Simulation summary

With MACE-MPA-0 (machine-learned potential), we obtain for B2NAs (R3m) a V/N of 10.0 Å3/atom.

With SevenNet-l3i5 (machine-learned potential), we obtain for ScInN2 (C2/m) a V/N of 12.4 Å3/atom.

Experiment gives TaIr3 (Pm-3m) a volume of 14.70 Å³/atom (diffraction). Calculations on L12 TaIr3 (Pm-3m) with LDA yield a V/N of 14.3 Å3/atom.

With MACE-MPA-0 (machine-learned potential), we obtain for PbZnSeTe (R3m) a V/N of 33.9 Å3/atom.